Formula & Space group & Case & Method & Formation energy [eV/atom] & expt. \\
\hline
In4Te3 & #58 & - & HSEsol & -0.35 & formation enthalpy -235.5 kJ/mol (powder, 298.15 K, bomb calorimetry of the reaction with Te to InTe) \\
N64PoTa63 & #225 & spin polarisation off & r²SCAN & -0.93 & - \\
AsClNbO5Rb & #129 & - & r²SCAN+rVV10 & -2.16 & - \\
O2SrZn & #62 & - & HSE06 & -2.15 & - \\
LaO9P3 & #20 & - & HSE06 & -2.66 & - \\
Al2CLu6 & #123 & - & r²SCAN+rVV10 & -0.40 & - \\
CdSr2Zn3 & #8 & - & r²SCAN & -0.27 & - \\
Al16Co8O & #166 & spin polarisation off & r²SCAN & -0.47 & - \\